Calculated properties

orthorhombic barium cobalt tantalum oxide Ba4CoTaO8 in Cmmm, orthorhombic
functional: PBE0
calculated gap between filled and empty levels: 3.570 eV
largest spin moment on one atom: 3.118 μB

tetragonal magnesium hafnium nitride MgHfN2 in I41/amd, tetragonal, Zn_{Mg}, 1 in 8
functional: HSE06 hybrid DFT
remark: doubtful: it includes the strain energy of another functional's geometry
substitution energy: 2.20 eV

orthorhombic In6P5As in Pmm2, orthorhombic, V_{P}⁰ (site 3 of 3), 24-atom cell, from the pure elements
functional: HSE06 hybrid DFT
remark: doubtful: it includes the strain energy of another functional's geometry
formation energy: 2.84 eV

rhombohedral Sc3HfPd4 intermetallic in R-3m, rhombohedral, (11-20)-oriented surface, 4.6 Å film
functional: HSE06 hybrid DFT
remark: doubtful
density of states within about 0.2 eV of the Fermi level: 0.675 states/eV per atom

tetragonal Ag3CuIn8 intermetallic in P422, tetragonal, V_{Ag}⁰ (site 3 of 3), 24-atom cell
functional: r2SCAN meta-GGA
mean outward shift of the defect site's first shell of neighbours: -0.097 Å
largest shift of a host atom: 0.145 Å

hexagonal titanium platinum germanide Ti6PtGe2 in P-62m, hexagonal, Pt_{Ti}⁰ (6-fold site), 27-atom cell
functional: PBEsol+DMFT
largest lasting moment of a d shell in the paramagnet: 0.226 μB
largest instantaneous moment of a d shell: 1.665 μB

orthorhombic Sr2Pd2SiGe5 in Amm2, orthorhombic
functional: MS-PBEl
density of states within about 0.4 eV of the Fermi level: 0.340 states/eV per atom

tetragonal Ti3Pd4 intermetallic in I4/mmm, tetragonal
functional: MEAM (force field)
remark: doubtful: the cell is unstable against strain in DFT
bulk modulus: 158 GPa

magnesium oxide, Ga_{Mg}, 1 in 16
functional: MGGAC
net spin moment of the cell: 0.967 μB
largest spin moment on one atom: 0.406 μB

hexagonal WSi2 in P6222, As substituting for W, 1 in 9
functional: DFT-LDA
remark: doubtful: it includes the strain energy of another functional's geometry
substitution energy: 4.26 eV

monoclinic Ag6Al5 intermetallic in Cm, monoclinic, Pb_{Al} (next to 4 Ag and 8 Al), 1 in 15
functional: r²SCAN-L
density of states within about 0.4 eV of the Fermi level: 0.323 states/eV per atom

Mn2Cl2BrI in Cm, Cu substituting for Mn (next to 3 Br and 3 Cl), 1 in 8
functional: r²SCAN+rVV10
lattice constant a: 6.709 Å
lattice constant b: 3.769 Å
lattice constant c: 12.43 Å
mean distance from the doped site to its 6 nearest neighbours: 2.598 Å
change in volume per atom: -1.232 %

orthorhombic AuSn intermetallic in Pnma, orthorhombic, (1 0 0)-oriented surface, 4.3 Å film
functional: r²SCAN+rVV10
density of states within about 0.2 eV of the Fermi level: 0.514 states/eV per atom

MgYNiCu in F-43m, (110) surface, 11.4 Å film
functional: r²SCAN+rVV10
density of states within about 0.2 eV of the Fermi level: 0.701 states/eV per atom

hexagonal Sr6ZnBi2 intermetallic in P-62m, hexagonal, (10-10)-oriented surface, 7.6 Å film
functional: GGA-PBEsol
remark: doubtful
density of states within about 0.2 eV of the Fermi level: 0.569 states/eV per atom

NaCdAs in Pnma
functional: WC
volume: 22.5 Å³ per atom
observed: volume = 22.71 Å³/atom (diffraction)

trigonal CdZn5SeTe5 in P3m1, trigonal, V_{Cd}⁰, 48-atom cell, from the pure elements
functional: r²SCAN+D3(BJ)
formation energy: 3.05 eV

hexagonal Sc2SbSe in P-6m2, hexagonal
functional: PET-OMat-S (machine-learned potential)
remark: without LO-TO splitting
highest zone-center phonon frequency: 263 cm⁻¹

tetragonal lanthanum nickel ruthenium germanide LaNiRuGe2 in I-4m2, tetragonal
functional: vdW-DF2
density of states within about 0.4 eV of the Fermi level: 0.676 states/eV per atom

orthorhombic tin germanide SnGe(0 0 1) in Pmma, orthorhombic, 12.3 Å film, hydrogen-capped
functional: r2SCAN meta-GGA
distance between the film's outermost nuclei other than H: 10.51 Å
shortest distance between two atoms other than H: 2.544 Å

orthorhombic Sn2SSe in Pmc21, orthorhombic, sheet, 3 layers
functional: rev-vdW-DF2
remark: doubtful
ionization potential: 4.62 eV

tetragonal calcium silver copper silicide CaAgCuSi2 in I-4m2, tetragonal
functional: SCAN+rVV10
remark: doubtful: it includes the strain energy of another functional's geometry
formation energy: -0.34 eV per atom

MnSnSb2O8 in Cmmm, neutral Sn-on-Sb antisite, 24-atom cell
functional: r2SCAN meta-GGA
remark: not the ground state
density of states within about 0.4 eV of the Fermi level: 0.124 states/eV per atom
spin polarisation near the Fermi level: 92.45 %
net spin moment of the cell: 8.982 μB
largest spin moment on one atom: 4.157 μB

monoclinic Cr2Rh5 intermetallic in C2/c, monoclinic, (0 0 1)-oriented surface, 16.9 Å film
functional: GGA-PBEsol
surface energy: 2.96 J/m²